Simulation summary

Crystal, Space group, System, Functional, Remark, Volume per atom [A^3/atom], expt.
HgHfN2, "P3m1, trigonal", -, SCAN+rVV10, -, 13.8, -
SnSb2Te4, "R-3m, rhombohedral", -1.5% uniaxial deformation along [1-100], rev-vdW-DF2, -, 32.4, unstrained SnSb2Te4 (R-3m): volume 31.94 Å³/atom (diffraction)
Co4CuIn5, P4/mmm, -, r²SCAN, doubtful, 15.4, -
RbPbCl3, "R-3c, rhombohedral", -, WC, -, 34.0, -
ordered Cd0.75Mg0.25S0.5Se0.5, "Cmmm, orthorhombic", -, MACE-MPA-0 (machine-learned potential), -, 21.7, -
ScHf2Fe9, R-3m, -1.5% uniaxial strain along [0001], GGA-PBEsol, -, 12.8, -
Ga3PAsSb, "P3m1, trigonal", -, r²SCAN, -, 23.9, -
C6H5FN2, "P-1, triclinic", pressure: 4.5 GPa, PET-MAD-S 1.6+D3(BJ) (machine-learned potential), -, 8.2, -
MgSnPSb, I212121, -, GGA-PBEsol, -, 29.1, -
CrS, "P63/mmc, hexagonal", ε_biax = +1.2% in the (0001) plane, LDA, -, 12.4, unstrained CrS (P63/mmc): volume 14.81 Å³/atom (diffraction)
NbS2, "R-3m, rhombohedral", ε_biax = +2.4% in the (0001) plane, GFN1-xTB (tight binding), -, 16.7, -
ordered W0.75Mo0.25N, "Pmm2, orthorhombic", -, PET-OMAD-S (machine-learned potential), -, 10.0, -
C3I3Sb3, "R-3c, rhombohedral", pressure: 3 GPa, r²SCAN+D3(BJ), -, 28.4, -
Re2MoTe6, "C2/m, monoclinic", pressure: 2 GPa, rev-vdW-DF2, -, 23.7, -
WInOI4, C2/m, -, r²SCAN+rVV10, -, 30.4, -
In3Al3P5Sb, "P3m1, trigonal", ε_biax = -3% in the (10-10) plane, r²SCAN, -, 23.4, -
CoPdB2, Pmc21, -, SevenNet-l3i5 (machine-learned potential), -, 9.3, -
B20 CoSi, "P213, cubic", ε_biax = +3% in the (110) plane, N12, -, 11.2, -
HfZr2Rh3, Immm, -0.5% biaxial strain in the (001) plane, SevenNet-0 (machine-learned potential), -, 18.4, -
TiZnGa, "P63/mmc, hexagonal", -, GGA-PBEsol, -, 14.8, -
ordered Au2Te0.5Se2.5, "I4/m, tetragonal", -, GGA-PBEsol, -, 20.7, -
Li2HgSiSe3Te, "Cc, monoclinic", -, MACE-MPA-0 (machine-learned potential), -, 26.8, -
Sr2Au6Pb, "Fm-3m, cubic", -, MS1, -, 24.4, -
InGa3BAs5, "R3m, rhombohedral", -, r²SCAN, -, 22.1, -
Sc5Co4Si, "P4/mmm, tetragonal", -, HSE, -, 16.8, -
Cd4Sb2Te, I4/mmm, -, WC, -, 31.9, -
antifluorite Mg2C, -, ε_biax = -1.5% in the (001) plane, PET-MAD-S 1.6 (machine-learned potential), -, 13.0, -
Ni4ZnO8, "R-3m, rhombohedral", -, CHGNet 0.3.0 (machine-learned potential), -, 10.7, -
Ta3VMn4Co8, "Pm-3m, cubic", ε_biax = +0.5% in the (111) plane, CHGNet 0.3.0 (machine-learned potential), -, 12.7, -
HfZr2Mg3, I4/mmm, -2% biaxial strain in the (110) plane, PET-OMAD-S (machine-learned potential), -, 20.8, -
Sr4PBiS, "I4mm, tetragonal", pressure: 3 GPa, GGA-PBEsol, -, 31.8, -
TiNi3, "Pmmn, orthorhombic", -, EAM (force field), -, 12.3, TiNi3 (P63/mmc): volume 11.67 Å³/atom (diffraction)